First-principles data

When hexagonal Cu$_{3}$Sn (P6$_{3}$/mmc) (ε$_{biax}$ = -1% in the (0001) plane) is calculated with PBEsol, the frequency of the lowest Γ-point optical mode (negative values denote imaginary frequencies) is 88.95 cm⁻¹.
We ran MACE-MPA-0 (machine-learned potential) on orthorhombic TaNb$_{2}$V$_{2}$Mo (Cmmm) (remark: without LO-TO splitting) and found that its highest phonon wavenumber at q = 0 (without LO–TO splitting) is 200 cm⁻¹.
When monoclinic K$_{2}$HgBrCl$_{3}$ (Cm) is calculated with PBEsol, the G$_{VRH}$ is 7.74 GPa, the Young's modulus (Voigt–Reuss–Hill average) is 20.13 GPa, the highest Γ-point phonon frequency of the simulation cell is 253.4 cm⁻¹, the Poisson's ratio ν$_{H}$ in the Hill approximation is 0.300, the isotropic aggregate V$_{P}$ is 2.692 km s⁻¹ and the speed of sound (shear waves, polycrystal) is 1.440 km s⁻¹.
When orthorhombic InTaO$_{4}$ (Cmmm) is calculated with HSE06+BSE, the lowest direct exciton binding energy is 0.607 eV and the RI at 589 nm (incl. excitons) is 2.206.
When trigonal VInSbF$_{6}$ (P3) is calculated with LDA+U, the total magnetic moment per atom is 0.3 Bohr magnetons per atom.
We ran LDA on cubic MgTe (F$\bar{4}$3m) ((001) in-plane biaxial strain of +2.4%, no out-of-plane cell relaxation) and found that its calculated energy band gap is 2.1 eV. As measured, unstrained MgTe (F-43m) has a band gap of 3.5 eV (quoted in the Experimental column of Table 1).
When Al5N2PAs2 (R3m) is calculated with PET-OMAD-S (machine-learned potential), the frequency of the lowest Γ-point optical mode (negative values denote imaginary frequencies) is 49.10 cm⁻¹.
We ran PBEsol on orthorhombic Mg$_{3}$SSe$_{2}$ (Immm) (under 10 GPa) and found that its cell volume per atom is 17 Å^3/atom.
When trigonal Mg$_{2}$PbS$_{3}$ (P$\bar{3}$m1) is calculated with rMGGAC, the calculated lowest direct band-gap energy E$_{dir}$ is 2.756 eV.
When tetragonal Y$_{4}$RuZn$_{3}$ (P4/mmm) (in the Y$_{4}$RuCu$_{3}$ lattice) is calculated with HSE06, the calculated energy band gap is 0.0 eV.
When InGa2AlN2Sb2 (Pm) is calculated with HSE06, the mean density of states in a window of roughly ±0.2 eV centred on E$_{F}$ is 0.222 states/eV per atom.
We ran PET-OMAD-S (machine-learned potential) on rhombohedral Pt$_{3}$B$_{2}$ (R$\bar{3}$c) (remark: without LO-TO splitting) and found that its highest phonon wavenumber at q = 0 (without LO–TO splitting) is 579 cm⁻¹.
When In5Sb3Te3 (Pmm2) is calculated with PET-OMat-S (machine-learned potential), the bulk modulus B is 22 GPa.
When Li2GaRhO4 (P2/m) is calculated with HSE06, the bulk modulus B is 140 GPa.
When AuCuZnAl (F-43m) is calculated with PET-OMat-S (machine-learned potential), the heat of formation is -0.2 eV/atom.
When MgCuPd2 (P4/mmm) (on the lattice of MgPtPd2) is calculated with r2SCAN (remark: without LO-TO splitting), the highest phonon wavenumber at q = 0 (without LO–TO splitting) is 246 cm⁻¹.
We ran MGGAC on tetragonal Ag$_{3}$Cu (I4/mmm) and found that its mean density of states in a window of roughly ±0.2 eV centred on E$_{F}$ is 0.271 states/eV per atom and its average Fermi velocity is 12.88 10⁵ m/s.
We ran PBEsol on monoclinic Ba$_{2}$La$_{2}$O$_{2}$SeS$_{2}$ (C2/m) and found that its total (electronic + ionic) dielectric constant is 16.
We ran PBEsol on tetragonal Cu$_{2}$ZnZrSe$_{4}$ (I$\bar{4}$2m) (strained +3% in shear between [001] and [100]) and found that its frequency of the lowest Γ-point optical mode (negative values denote imaginary frequencies) is 42.21 cm⁻¹.
We ran HSE06+D3(BJ) on hexagonal HgP$_{2}$ (P6$_{3}$/mmc) and found that its second-order elastic constant C$_{33}$ is 42.00 GPa, its second-order elastic constant C$_{44}$ is 8.92 GPa and its Poisson's ratio ν$_{H}$ in the Hill approximation is 0.235.
When orthorhombic Mg$_{2}$ZnSTe$_{2}$ (Imm2) is calculated with MS2, the cell volume per atom is 28 Å^3/atom.
We ran PBEsol on trigonal LiFeF$_{6}$ (P312) (remark: without LO-TO splitting) and found that its highest phonon wavenumber at q = 0 (without LO–TO splitting) is 665 cm⁻¹.
We ran r2SCAN on rhombohedral LiCrSe$_{2}$ (R3m) and found that its frequency of the lowest Γ-point optical mode (negative values denote imaginary frequencies) is 126.8 cm⁻¹.
We ran WC on hexagonal Ca$_{3}$AuAl$_{3}$Ge$_{2}$ (P$\bar{6}$2m) and found that its mean density of states in a window of roughly ±0.2 eV centred on E$_{F}$ is 0.176 states/eV per atom.
We ran HSE06 on cubic HfZrRh$_{4}$ (F$\bar{4}$3m) and found that its cell volume per atom is 16 Å^3/atom.
When tetragonal Cs$_{2}$MgPbS$_{4}$ (I$\bar{4}$2m) is calculated with LDA+SOC (remark: without LO-TO splitting), the highest phonon wavenumber at q = 0 (without LO–TO splitting) is 334 cm⁻¹.
When monoclinic GaAl$_{3}$N$_{4}$ (C2/m) is calculated with r2SCAN, the a-axis lattice constant is 9.580 Å, the unit-cell edge length b is 2.888 Å, the length of lattice vector c is 5.004 Å, the density ρ is 5.035 g/cm^3, the average nearest-neighbor distance is 2.025 Å and the β (conventional cell) is 100.0 °.
When tetragonal Ba$_{4}$Sb$_{2}$O (I4mm) (in the Sr$_{4}$Sb$_{2}$O lattice) is calculated with LDA (remark: doubtful: the gap is so narrow that the bands may be crossed or inverted), the calculated lowest direct band-gap energy E$_{dir}$ is 0.057 eV.
We ran HSE06 on tetragonal KRbMg$_{2}$P$_{2}$ (P4mm) and found that its calculated energy band gap is 2.3 eV.
When Ni2GaSi (P4/mmm) is calculated with PBEsol, the cell volume per atom is 11 Å^3/atom.
We ran PET-OMAD-S (machine-learned potential) on trigonal HgTe (P3$_{2}$21) (ε$_{biax}$ = -1% in the (11$\bar{2}$0) plane) and found that its cell volume per atom is 30 Å^3/atom. In experiments on unstrained HgTe (F-43m), the volume is 33.85 Å³/atom (diffraction).
We ran r²SCAN+D3(BJ) on Br1 I3 O1 Rb1 Ta1 (P1) and found that its directional harmonic mean hole mass ⟨1/m$_{h}$*⟩⁻¹ is 0.891 m_0, its highest Γ-point phonon frequency of the simulation cell is 579.4 cm⁻¹ and its alloy formation enthalpy from the C2 parent compounds RbTaOBr$_{4}$ and RbTaOI$_{4}$ is -0.145 meV/atom.